Simulation summary

Mg4RhAg in No. 123, under an applied pressure of 4.5 GPa | r2SCAN (remark: without LO-TO splitting) | highest zone-center phonon 363 cm-1
Ba2Ag8ZnHg in No. 187 | PBEsol | bulk modulus 69 GPa
In2AlGaSe6 in No. 1 | HSEsol | electron effective mass 0.17 m_e
double perovskite Sr2AlNbO6, ε_[110] = +0.8%, uniaxial | PBEsol | lowest optical phonon at the zone centre (negative if imaginary) -55.13 cm⁻¹ | mean electronic relative permittivity 4.639 | long-wavelength refractive index (mean over directions) 2.154
tetragonal zircon BiVO4, +1.6% isotropic strain within the (001) plane | MACE-MPA-0 (machine-learned potential) | volume 15 Å³/atom [experiment: unstrained BiVO4 (I41/amd): volume 14.63 Å³/atom (diffraction)]
SnPb3SSe2Te in No. 25 | PET-OMat-S (machine-learned potential) (remark: doubtful: the cell and its end members may not have kept one structure) | energy of mixing from Pb4SSe2Te and Sn4SSe2Te in the Pmm2 structure -0.390 meV/atom
CaAu2AgZn2 in P-3m1, -1% biaxial strain in the (0001) plane | r2SCAN | strain normal to the (0001) plane 1.336 %
LiO in No. 12 | r2SCAN | volume 9 Å³/atom [experiment: LiO (P63/mmc): volume 8.37 Å³/atom (diffraction)]
Rb2LiIrBr6 in No. 164, (11-20) biaxial strain, ε∥ = +2.4%, ε⊥ = 0 | PBEsol | energy relative to the unstrained cell 2.635 meV/atom | mean in-plane stress, positive in tension 0.553 GPa
HfFeGa5 in No. 123, ε_[100] = -3.6%, uniaxial | PET-OMAD-S (machine-learned potential) | volume 15 Å³/atom
Sn2PbSi in No. 156, under an applied pressure of 1.5 GPa | HSE06 | theoretical band gap 0.0 eV
TiFeNiAl in No. 216, +4.5% isotropic strain within the (001) plane | HSEsol (remark: doubtful) | theoretical band gap 0.0 eV
Ni2CuIn in P4/mmm | r2SCAN | resistivity from phonons at 300 K (in the basal plane) 10.37 μΩ cm | resistivity from phonons at 300 K (along c) 5.029 μΩ cm | electron-phonon coupling constant λ 0.124 | electrons' mean free path at 300 K 21.24 nm
Ru | MACE-MPA-0 (machine-learned potential) (remark: without LO-TO splitting) | highest zone-center phonon 201 cm-1
AuCu2In in No. 123, fixed AuAg2In cell | r2SCAN | density of states within about 0.2 eV of the Fermi level 0.305 states/eV per atom | mean Fermi velocity 11.28 10⁵ m/s
Cu4Si in No. 121 | HSE06 | volume 14 Å³/atom
Ga5AlAs4Sb2 in No. 156 | PET-OMAD-S (machine-learned potential) | bulk modulus 58 GPa
MgZrIrIn in No. 216 | HSE06 | bulk modulus 144 GPa
Ba2CaB2O6 in R-3m | PET-OMAD-S (machine-learned potential) | elastic constant C11 161.0 GPa | elastic constant C12 116.3 GPa | elastic constant C13 51.46 GPa | elastic constant C33 75.56 GPa | elastic constant C44 13.46 GPa
wurtzite MgS | revTPSS | volume 23 Å³/atom [experiment: MgS (Fm-3m): volume 17.61 Å³/atom (diffraction)]
Ti4Zn in No. 139, -2.4% isotropic strain within the (100) plane | optB86b-vdW | density of states within about 0.2 eV of the Fermi level 1.291 states/eV per atom
Mg2Pb4TeSSe4 in No. 12 | r2SCAN | density 6.939 g/cm³ | mean distance to the nearest neighbour 2.876 Å | lattice constant a 7.353 Å | lattice constant b 12.83 Å | lattice constant c 7.341 Å | β of the conventional cell 110.7 °
Au2HPS4 in No. 1, (001) biaxial strain, ε∥ = +3%, ε⊥ = 0 | PBEsol | energy relative to the unstrained cell 2.271 meV/atom | mean in-plane stress, positive in tension 0.443 GPa
CdGaAsS in No. 160, +2% isotropic strain within the (0001) plane | PBEsol | volume 24 Å³/atom